First-principles data

| Compound | Symmetry | System | Method | Computed lowest direct band-gap energy E_dir [eV] | experiment |
|---|---|---|---|---|---|
| cubic K2PtBr6 | Fm-3m | - | PBE0@PBE | 2.806 | - |
| ZrSiO4 | C2/m | - | HSE06 | 6.085 | - |
| AgNaH₂O₂ | Pma2, No. 28 | +1.2% isotropic strain within the (010) plane | GGA-PBEsol | 1.351 | - |
| Cd4TeS3 | P-43m | - | HSE06 | 1.440 | - |
| SnHfO₄ | Cmmm, No. 65 | [100] axis strained uniaxially by +3% | GLLB-SC | 4.302 | - |
| In3GaP3As | Pmm2 | +2.4% biaxial strain in the (001) plane | LDA | 0.186 | - |
| GeNBr | - | two-dimensional (2D) nanosheet | WC | 1.415 | - |
| Cu₅YBa₂S₆ | C2/m, No. 12 | +1.5% isotropic strain within the (100) plane | HSE06 | 2.201 | - |
| Ga₂PAs | P3m1, No. 156 | - | HSE06+D3(BJ) | 1.697 | GaP0.5As0.5 (alloy, F-43m): smallest direct gap = 2.04 eV (polycrystal, 1e+17 carriers per cm³, 300 K, electroreflectance) |
| SnSi₇C₈ | R3m, No. 160 | [112̄0] axis strained uniaxially by +2% | GGA-PBE | 2.085 | - |
| AlGa₃N₄ | P3m1, No. 156 | under biaxial strain of +3% in the (0001) plane, other dimensions fixed | HSE06@PBE | 3.154 | AlGa3N4 (alloy, P63mc): band gap = 3.95 eV (film, 106 nm, 300 K, spectroscopic ellipsometry) |
| Al₃GaO₆ | R3, No. 146 | -3% strain along the [0001] axis, no transverse cell relaxation | PBE0@PBE | 7.189 | Al3GaO6 (alloy, R-3c): band gap = 7.88 eV (film, XPS energy-loss onset) |
| alumina | R3m, No. 160 | [0001] axis strained uniaxially by +2.4% | GW (G₀W₀@PBEsol) | 6.600 | unstrained Al2O3 (sapphire, R-3c): band gap = 9.0 eV (300 K) |
| tin dioxide | P3₂21, No. 154 | with the lattice vectors of TiO₂ | HSEsol | 3.586 | SnO2 (P42/mnm): band gap = 3.7 eV (n-type) |
| Ge₄SSeTe₂ | - | two-dimensional (2D) nanosheet | rev-vdW-DF2 | 0.647 | - |
| GeSiO₄ | P4̄2₁m, No. 113 | - | PBE0@PBE | 5.723 | - |